formula	space group	case	functional	remark	V/N [Å³/atom]	experimental value
half-Heusler IrTiAs	F-43m	-	HSE12s	-	16.7	-
AlGa2P3	C222	-	PET-MAD-S 1.6+D3(BJ) (machine-learned potential)	-	20.0	-
Sn4PbSe5	C2/m	-	r²SCAN	-	27.7	-
W4S3Se5	P3m1	+2.4% biaxial strain in the (0001) plane	PET-OMAD-S+D3(BJ) (machine-learned potential)	-	18.6	-
AlB2P2As	I-4m2	(100)-plane biaxial strain: -1.5%	r²SCAN	-	14.7	-
MoSiN2	P3m1	-	OFR2	-	10.4	-
W4VTa3	Cmmm	-	GGA-PBEsol	-	16.0	-
strontium zinc oxide	R-3m	(0001)-plane biaxial strain: +2.4%	HSE	-	19.7	unstrained SrZnO2 (Pnma): volume = 13.90 Å³/atom (diffraction)
WRb3O3F3	R3	-	HISS	-	19.2	-
W3Nb2Ta	P2/m	-	GGA-PBEsol	-	16.4	-
La2ZrScGe2	Immm	-	r²SCAN	-	25.8	-
CuPd2Fe	Fmmm	-	EAM (force field)	doubtful: it relaxed to a cell whose proportions differ from the given one's by over 8%	13.4	-
RuMo	Pmmn	-	MACE-MPA-0 (machine-learned potential)	-	14.8	-
cesium hexabromotungstate(V)	R-3m	-	GGA-PBEsol	-	33.1	-
ordered Mg0.4Cd0.6Se0.6Te0.4	R3m	-3.6% axial strain in the [0001] direction	rev-vdW-DF2	-	30.1	-
Mo5Nb2Ta	I4/mmm	(001)-plane biaxial strain: -0.5%	HSE	-	16.1	-
CuNiZn2	P4/mmm	-	rMS-RPBEl	-	12.2	-
SrPtWO6	P312	-	BEEF-vdW	-	14.7	-
Sn2Pb3Se6	C2	-	HSE	-	30.5	-
Mg3ZnO4	Pmmm	-2.4% biaxial strain in the (001) plane	GGA-PBEsol	-	9.1	-
ordered BeHg0.5Zn0.5S2	Cm	-	r²SCAN	-	18.3	-
Ag3ScIn2Te6	C2	-	SevenNet-0 (machine-learned potential)	-	35.2	-
ordered GaP0.4As0.6	Imm2	-	GGA-PBEsol	-	21.6	-
Sc2InN3	I4/mmm	+0.75% biaxial strain in the (001) plane	DFT-LDA	-	11.5	-
GaIn2BP4	Amm2	-	PET-OMAD-S (machine-learned potential)	-	20.1	-
Pd8B3C	P422	-	SevenNet-l3i5 (machine-learned potential)	-	12.1	-
SnRh3	Pm-3m	-	WC	-	15.1	-
GaZnHfMg	Pmmm	(010)-plane biaxial strain: +0.75%	AM05	-	17.2	-
Zn2CdGe3As6	C2	-	GGA-PBEsol	-	23.2	-
HP3-silicon disulfide	-	(110)-plane biaxial strain: -0.8%	SOGGA11	-	26.2	unstrained SiS2 (I-42d): volume = 21.34 Å³/atom (diffraction)
WMoS3Te	P3m1	-	r2SCAN+D3(BJ)	-	19.5	-
Ge2N2S	I4/mmm	-	PET-OMAD-S (machine-learned potential)	-	15.7	-